Simulation summary

We ran PBEsol on Al<sub>2</sub>PbSnO<sub>6</sub> in P4/mmm and found that its average volume per atom is 14 Å3/atom.

When Hf<sub>5</sub>C<sub>2</sub>N<sub>3</sub> in I4/mmm is calculated with MACE-MPA-0 (machine-learned potential), the average volume per atom is 12 Å3/atom.

When Ti<sub>5</sub>CoSb<sub>2</sub> in I4/mcm (biaxial ε<sub>∥</sub> = -1.5%, (100) plane) is calculated with PBE, the average volume per atom is 17 Å3/atom.

When PtNi3GeSi3 in Pm (+2% biaxial strain in the (001) plane) is calculated with MACE-MPA-0 (machine-learned potential), the average volume per atom is 14 Å3/atom.

We ran PBE+D3(BJ) on Pt<sub>3</sub>S<sub>2</sub>Se<sub>4</sub> in C2/m (C2/m atomic arrangement with 39% mixed pairs) and found that its average volume per atom is 19 Å3/atom.

We ran LDA on Tl2ClI in Amm2 and found that its average volume per atom is 31 Å3/atom.

We ran RPBE on InGa3As4 in P-43m and found that its average volume per atom is 26 Å3/atom.

When PbZrO<sub>3</sub> in Pnma is calculated with PBEsol, the average volume per atom is 14 Å3/atom. As measured, PbZrO3 (Pbam) has a volume of 14.25 Å³/atom (300 K, diffraction).

We ran PBE+D3(BJ) on ScNbN<sub>2</sub>I<sub>2</sub> in P-6m2 ([0001] axis strained uniaxially by -0.5%) and found that its average volume per atom is 19 Å3/atom.

We ran PBEsol on Ga2AlPSb2 in P3m1 (+2.25% biaxial strain in the (0001) plane) and found that its average volume per atom is 27 Å3/atom.

When NaTaN<sub>2</sub> in R-3m is calculated with PET-OMat-S+D3(BJ) (machine-learned potential), the average volume per atom is 12 Å3/atom.

When LiAuSn<sub>2</sub> in P-3m1 ([0001] axis strained uniaxially by -1%) is calculated with r2SCAN, the average volume per atom is 22 Å3/atom.

We ran LDA on zincblende BAs and found that its average volume per atom is 13 Å3/atom. Measurements on it find a volume of 13.63 Å³/atom (diffraction).

We ran r2SCAN on CuAu-I ordered In<sub>0.5</sub>Ga<sub>0.5</sub>As and found that its average volume per atom is 26 Å3/atom.

When MgCdZnO<sub>3</sub> in Cm (biaxial ε<sub>∥</sub> = +1%, (001) plane) is calculated with PBEsol, the average volume per atom is 13 Å3/atom.

We ran rigid-ion Morse (force field) on MgSiO<sub>3</sub> in Pbcn (biaxial ε<sub>∥</sub> = -3%, (010) plane) and found that its average volume per atom is 11 Å3/atom. As measured, unstrained MgSiO3 (Pbcn) has a volume of 10.75 Å³/atom (diffraction).